Calculations on a (1 0 1) slab of bismuth niobate (I4_1/a, no. 88) (9.6 Å thick film) with HSE12 yield a calculated smallest direct gap of 4.817 eV. Experiment gives bulk BiNbO4 (P-1) a band gap of 3.36 eV (powder, diffuse reflectance).
Calculations on the (100) surface of YNi4Sb2 (P42/mnm) (11.1 Å film) with HSE06 (remark: doubtful: the cells may differ in a second way, such as a distortion that only some of them made, so their differences needn't come from the stated change) yield a density of states N(E) averaged over approximately EF ± 0.2 eV of 0.536 states/eV per atom.
Calculations on TiMo2 (P-3m1) with PET-MAD-S 1.6 (machine-learned potential) yield a C44 of 82.91 GPa, a Poisson's ratio (Hill) of 0.324, a vL (polycrystal) of 5.688 km/s, an aggregate shear-wave velocity VS of 2.903 km/s and a Debye characteristic temperature from elastic data of 386.1 K.
With HSE06, we obtain for cadmium replacing lanthanum (CdLa) in Ba2LaTaO6 (R-3, no. 148) (1/4 substitution) a calculated largest energy gap near the Fermi level of 4.461 eV and a largest atomic spin magnetic moment of 0.110 μ_B.